1. monoclinic B$_3$NaO$_5$ [#9]: PBEsol, at 300 K with vibrations volume at 300 K with vibrations by PBEsol 11.37 Å³ per atom; vs experimental value: B3NaO5 (P21/c): volume = 11.12 Å³/atom (diffraction)
2. cubic Be$_2$CoNi [#225]: PBEsol, at 300 K with vibrations volume at 300 K with vibrations by PBEsol 8.60 Å³ per atom
3. ThPtGe [P63mc]: PBEsol, at 300 K with vibrations volume at 300 K with vibrations by PBEsol 21.35 Å³ per atom
4. Ba2CoNbO6 [Fm-3m]: PBEsol, at 300 K with vibrations volume at 300 K with vibrations by PBEsol 12.42 Å³ per atom